DFT results

When ordered CdTe0.25Se0.25S0.5 (#8) is calculated with revPBE, the cell volume per atom is 30 A^3/atom.
We ran GFN1-xTB (tight binding) on GeSi2N4 (Cc) (+0.8% uniaxial strain along [100]) and found that its cell volume per atom is 11 A^3/atom.
We ran PET-MAD-S 1.6 (machine-learned potential) on TiTa2Si6 (#21) and found that its cell volume per atom is 14 A^3/atom.
When γ-Ge3N4 (#227) is calculated with PET-OMAD-S (machine-learned potential), the cell volume per atom is 10 A^3/atom.
When ordered GaSb0.5As0.25P0.25 (#111) is calculated with PET-MAD-S 1.6 (machine-learned potential), the cell volume per atom is 25 A^3/atom.
When MgLa2O4 (#139) is calculated with DFT-PBEsol, the cell volume per atom is 13 A^3/atom.
When ScSbS3 (#71) (at 4 GPa) is calculated with DFT (LDA), the cell volume per atom is 19 A^3/atom.
When Si2CN4 (#41) ((001)-plane biaxial strain: -1%) is calculated with GFN1-xTB (tight binding), the cell volume per atom is 14 A^3/atom.
When ordered In0.5Ga0.5Te (#23) is calculated with PBE+rVV10L, the cell volume per atom is 30 A^3/atom.
When Ag2Li3F5 (I4/mmm) (at 3 GPa) is calculated with DFT (LDA), the cell volume per atom is 10 A^3/atom.
When TaCu2Al (#99) is calculated with DFT-r2SCAN, the cell volume per atom is 14 A^3/atom.
When NbAu2 (#191) (at 3 GPa) is calculated with DFT-PBEsol, the cell volume per atom is 17 A^3/atom. Experimentally, NbAu2 (P6/mmm) at ambient pressure has a volume of 16.69 Å³/atom (diffraction).
We ran DFT-PBE on TeSe5 (#5) (at 3 GPa) and found that its cell volume per atom is 25 A^3/atom.
When ordered Sr0.5Ca0.5NbO3 (#123) is calculated with MACE-MPA-0 (machine-learned potential), the cell volume per atom is 13 A^3/atom.
When CuPt-ordered GaAs0.5Sb0.5 is calculated with DFT-PBE, the cell volume per atom is 27 A^3/atom.
We ran DFT-PBE on HfZr2SnS8 (#12) and found that its cell volume per atom is 24 A^3/atom.
We ran DFT (LDA) on beta-Ga2O3 (#12) and found that its cell volume per atom is 11 A^3/atom. Experimentally, it has a volume of 10.44 Å³/atom (273 K, diffraction).
We ran DFT (LDA) on SbBiSeTe2 (#160) and found that its cell volume per atom is 30 A^3/atom.
We ran MACE-MPA-0 (machine-learned potential) on IrNi7Ge2Si6 (#6) ((001)-plane biaxial strain: +2%) and found that its cell volume per atom is 13 A^3/atom.
We ran DFT-r2SCAN on InGaTe3 (C2/m) and found that its cell volume per atom is 32 A^3/atom.
When ordered Sc0.5In0.5N (#6) (+1.5% [100] uniaxial strain) is calculated with PET-OMat-S (machine-learned potential), the cell volume per atom is 12 A^3/atom.
We ran DFT-r2SCAN on ordered Mg0.75Zn0.25Te (#65) (-1.5% [001] uniaxial strain) and found that its cell volume per atom is 26 A^3/atom.
When ordered CoGe0.5Si0.5 (#51) is calculated with PET-OMat-S (machine-learned potential), the cell volume per atom is 12 A^3/atom.
We ran MACE-MPA-0 (machine-learned potential) on ordered Cd0.5Zn0.5Se (#8) and found that its cell volume per atom is 27 A^3/atom.
When ZrTa5C6 (#12) is calculated with PW91, the cell volume per atom is 11 A^3/atom.
We ran PBE+D3(BJ) on 1T-TaSe2 (#164) and found that its cell volume per atom is 21 A^3/atom. As measured, TaSe2 (P63/mmc) has a volume of 21.75 Å³/atom (diffraction).
We ran DFT (LDA) on YInGa2O6 (#146) and found that its cell volume per atom is 11 A^3/atom.
We ran DFT (LDA) on Sc3NiC4 (#71) and found that its cell volume per atom is 11 A^3/atom.
When zinc-blende InP (F-43m) is calculated with DFT-PBEsol, the cell volume per atom is 25 A^3/atom. Experiment gives InP (F-43m) a volume of 25.27 Å³/atom (diffraction).
We ran DFT-PBE on beta-NiAl and found that its cell volume per atom is 12 A^3/atom. As measured, it has a volume of 11.96 Å³/atom (diffraction).
We ran PET-MAD-S 1.6+D3(BJ) (machine-learned potential) on Sb2Se2Te (R-3m) (+2% biaxial strain in the (0001) plane) and found that its cell volume per atom is 29 A^3/atom. Measurements on unstrained Sb2Se2Te (R3m) find a volume of 28.79 Å³/atom (diffraction).
We ran DFT-PBEsol on Dion–Jacobson RbLaTa2O7 ((110)-plane biaxial strain: +1%) and found that its cell volume per atom is 15 A^3/atom.